Calculated properties

At the r2SCAN, at 300 K with vibrations level, WZr15O9N16 (space group R3, #146) shows a r2SCAN volume at room temperature including vibrational effects of 12.84 Å³ per atom.
According to r2SCAN, at 300 K with vibrations, Au6Hf11N6 (space group Pmmn, #59) has a r2SCAN volume at room temperature including vibrational effects of 15.40 Å³ per atom.
At the r2SCAN, at 300 K with vibrations level, B1 KF shows a r2SCAN volume at room temperature including vibrational effects of 19.40 Å³ per atom. In experiments on it, the volume is 19.11 Å³/atom (diffraction).
At the r2SCAN, at 300 K with vibrations level, LuLa2LiSi2O8F2 (space group P2_1, #4) shows a r2SCAN volume at room temperature including vibrational effects of 12.94 Å³ per atom.
At the r2SCAN, at 300 K with vibrations level, cubic pyrochlore Ta2Ca2O7 shows a r2SCAN volume at room temperature including vibrational effects of 13.03 Å³ per atom. As measured, it has a volume of 12.67 Å³/atom (diffraction).